{"compound": "β-InSe", "space_group": "P63/mmc", "method": "r²SCAN's bands fitted to HSE06's (with spin-orbit coupling)", "HSE06+SOC band gap of the bands used [eV]": 1.09}
{"compound": "AlGeP", "space_group": "P3m1", "method": "HSE06 with spin-orbit coupling where it matters, averaged at 300 K, over all directions", "avg. mh* at the HSE06 level [m_e]": 0.29}
{"compound": "KTa₂Te₄", "space_group": "C2/m", "method": "DFT (r2SCAN)", "hyperbolic bandwidth [eV]": 0.00, "chroma C*": 2, "CIELAB L*": 63, "CIELAB red–green component": 0.00, "b*": -2, "minimum plasma frequency over polarization directions [eV]": 0.92}
{"compound": "ordered CdTe₀.₈₇₅S₀.₁₂₅", "space_group": "F-43m", "method": "DFT (r2SCAN)", "theoretical Kane parameter Ep for the transition across the lowest direct bandgap [eV]": 6.39}
{"compound": "TlP", "space_group": "F-43m", "method": "DFT (r2SCAN)", "bulk modulus [GPa]": 54}
{"compound": "BaMn2O(PO4)2", "space_group": "Pnma", "method": "a learned potential, quasi-harmonic to first order, on a structure that the potential relaxed and DFT didn't", "coefficient of linear thermal expansion parallel to c at 300 K (machine learning force field) [10⁻⁶/K]": -2.7}
{"compound": "Dy₃Ni₆Ga₂", "space_group": "Im-3m", "method": "r²SCAN+rVV10", "atomic volume [Å³ per atom]": 15.3}
{"compound": "Ba₂Ag₂Se₃", "space_group": "C2/m", "system": "wavelength: 850, thickness: 1500, diameter: 30, bias: 3, gap: HSE06, bands: hse06", "method": "a photodiode's simulation (drift-diffusion, with HSE06's gap and carriers and r²SCAN+rVV10's spectrum)", "remark": "for evenly absorbed light, since the calculation absorbs none", "photodiode f_3dB [GHz]": 1.767, "photodiode saturation current density [A/cm²]": 547.2}
{"compound": "ordered Mg₀.₂₅Hg₀.₂₅Cd₀.₅S (110)", "space_group": "I-42m", "method": "r²SCAN+rVV10", "surface energy γ [J/m²]": 0.58}
{"compound": "double perovskite NiMnSc₂O₆", "method": "Boltzmann equation in r²SCAN", "proportion of the phonon thermal conductivity due to interband tunnelling at 300 K in r2SCAN [%]": 15.42, "average frequency-normalised phonon broadening at 300 K at the r2SCAN level [%]": 2.8}
{"compound": "Au8SnS6", "space_group": "Pna21", "system": "(010) surface", "method": "DFT (r2SCAN)", "remark": "perhaps lowered by a distortion", "surface energy γ [J/m²]": 0.30}
{"compound": "Sc₆Sn₂O", "space_group": "P-3m1", "method": "DFT (r2SCAN)", "hyperbolic bandwidth [eV]": 0.00, "chroma C*": 5, "CIELAB L*": 72, "CIELAB red–green component": 0.00, "b*": 5, "minimum plasma frequency over polarization directions [eV]": 1.98}
{"compound": "pyroxene CaZnGe₂O₆", "method": "DFT (r2SCAN)", "theoretical Kane parameter Ep for the transition across the lowest direct bandgap [eV]": 0.00}
{"compound": "β-Li3TaO4", "space_group": "C2/c", "method": "hybrid DFT (HSE06)", "theoretical Eg (direct) [eV]": 6.31, "theoretical electronic band gap Eg with SOC included [eV]": 6.21, "measured": "smallest direct gap 4.85 eV (diffuse reflectance)"}
{"compound": "Gd₃Tl₇", "space_group": "Cmmm", "method": "DFT (r2SCAN)", "largest local moment [μB]": 7.27, "Js [T]": 0.00, "unsigned degree of spin polarisation at EF [%]": 0.00, "FM stabilisation energy against the most favourable competing order [meV per magnetic atom]": -32}
{"compound": "Sr2Mn2O5", "space_group": "Pbam", "method": "r²SCAN+U", "remark": "without scattering by spins", "lattice thermal conductivity along the a axis at 300 K from the Boltzmann transport equation with r2SCAN+U [W m-1 K-1]": 4.52, "lattice contribution to the thermal conductivity along b at 300 K (Peierls–Boltzmann equation, r2SCAN with a Hubbard U correction) [W m-1 K-1]": 4.15, "lattice thermal conductivity along the c axis at 300 K (BTE, r2SCAN+U) [W m-1 K-1]": 6.37, "lattice thermal conductivity along the most conductive direction at 300 K (BTE, r2SCAN+U) [W m-1 K-1]": 6.37, "average κL at 300 K without isotope scattering (r2SCAN+U, phonon BTE) [W m-1 K-1]": 5.03}
{"compound": "chalcopyrite LiGaTe₂", "method": "DFT (r2SCAN)", "lattice thermal conductivity along the a axis at 300 K from the Boltzmann transport equation with r2SCAN [W m-1 K-1]": 5.76, "b-axis lattice thermal conductivity at 300 K from the Boltzmann transport equation with r2SCAN [W m-1 K-1]": 5.76, "phonon thermal conductivity along the c axis at 300 K from r2SCAN Boltzmann transport calculations [W m-1 K-1]": 8.18, "phonon MFP at 50% of cumulative κL at 300 K from the Boltzmann transport equation with r2SCAN [nm]": 133.8, "average LTC at 300 K excluding isotope scattering, from r2SCAN Boltzmann transport calculations [W m-1 K-1]": 6.78, "4-phonon to total scattering rate ratio for heat-carrying modes (phonon BTE, r2SCAN, 300 K) [%]": 19.0}
{"compound": "CaFe₃Ti₄O₁₂", "space_group": "Im-3", "method": "r²SCAN+U", "remark": "the magnetic order is undecided", "largest local moment [μB]": 3.42, "Js [T]": 0.67, "FM stabilisation energy against the most favourable competing order [meV per magnetic atom]": 0.0, "measured": "ordered moment 3.78 μB (for Fe, 1.5 K, neutron powder diffraction)"}
{"compound": "Ca3Ga3TaSi2O14", "space_group": "P321", "method": "a fit to the RPA's screening (on r²SCAN's bands)", "reciprocal screening length [Å⁻¹]": 1.41}
{"compound": "RaAl(BO₃)F₂", "space_group": "P-62c", "system": "temperature: 300, mass of: Ra, mass: 137.3", "method": "Boltzmann equation in r²SCAN, with Ra's mass set to 137.3", "relative coherence contribution to the lattice thermal conductivity at 300 K (BTE, r2SCAN, one element's mass changed) [%]": 6.06, "four-phonon scattering fraction for heat-carrying modes at 300 K from the Boltzmann transport equation with r2SCAN and an altered atomic mass for one element [%]": 11.6, "phonon mean free path at 50% cumulative lattice thermal conductivity at 300 K (BTE, r2SCAN, one element's mass changed) [nm]": 19.7, "κph,a (300 K, r2SCAN BTE, modified mass for one atomic species) [W m-1 K-1]": 3.62, "r2SCAN lattice thermal conductivity κ_lat in the b direction at 300 K from the Boltzmann transport equation with one element's mass altered [W m-1 K-1]": 3.62, "κph ∥ c (300 K, phonon BTE, DFT-r2SCAN, modified mass for one element) [W m-1 K-1]": 2.82}
{"compound": "SrRhBi", "space_group": "P2₁/c", "method": "r²SCAN+rVV10", "calculated density [g/cm^3]": 8.15, "formation energy with respect to competing phases [meV atom⁻¹]": 62, "cohesive energy [eV per atom]": 4.06, "total DOS at the Fermi energy [per eV per atom]": 0.25}
{"compound": "Pd₅Te₆", "space_group": "C2/m", "method": "DFT (r2SCAN)", "ρph(300 K) along the best-conducting direction (r2SCAN) [μΩ cm]": 62.74}
{"compound": "CuCdGaS₃", "space_group": "Cm", "method": "derived from AMSET without the carriers' screening of phonons (r²SCAN's bands fitted to HSE06's, with spin-orbit coupling), and from the phonons' Boltzmann equation (r²SCAN)", "figure of merit zT at 900 K and optimal electron doping, with κl scaled from its 300 K value": 0.271}
{"compound": "Sc6Pd5", "space_group": "Immm", "method": "DFT (r2SCAN)", "bulk modulus [GPa]": 101}
{"compound": "Pd5ZnSe", "space_group": "P4/mmm", "method": "DFT (r2SCAN)", "atomic volume [Å³ per atom]": 15.6}
{"compound": "ordered Mg₀.₄Cd₀.₂Zn₀.₄Te", "space_group": "C2", "method": "hybrid DFT (HSE06)", "theoretical VBM–CBM gap [eV]": 2.44}
{"compound": "ScV₂O₆", "space_group": "P-1", "system": "double counting: following, bands: r2scan, kelvin: 600, wavelength: 633", "method": "r²SCAN+DMFT at 600 K with no U on the anions", "633 nm optical reflectivity within DMFT [%]": 16, "DMFT-calculated linear absorption coefficient for 633 nm light [per μm]": 1.0, "E(α = 5 μm⁻¹) in DMFT (insulator) [eV]": 0.7, "solar absorptance αs of the 200 nm insulating film (DMFT) [%]": 48}
{"compound": "Ge₂N₃H", "space_group": "Cmc2₁", "method": "DFT (r2SCAN)", "shear modulus G [GPa]": 69, "elastic modulus [GPa]": 157}
{"compound": "Sn2SeBr2", "space_group": "R-3m", "method": "hybrid DFT (HSE06)", "theoretical VBM–CBM gap [eV]": 1.23}
{"compound": "Sr₆YSc(BO₃)₆ (14-50)", "space_group": "R-3", "method": "DFT (r2SCAN)", "surface energy γ [J/m²]": 1.14}
{"compound": "TaBr₄Cl", "space_group": "P-1", "method": "hybrid DFT (HSE06)", "theoretical VBM–CBM gap [eV]": 3.07}
{"compound": "chalcopyrite MgSiP₂", "method": "DFT (r2SCAN)", "calculated density [g/cm^3]": 2.28, "formation energy with respect to competing phases [meV atom⁻¹]": -77, "cohesive energy [eV per atom]": 3.81, "measured": "density 2.296 g/cm³ (chalcopyrite, X-ray)"}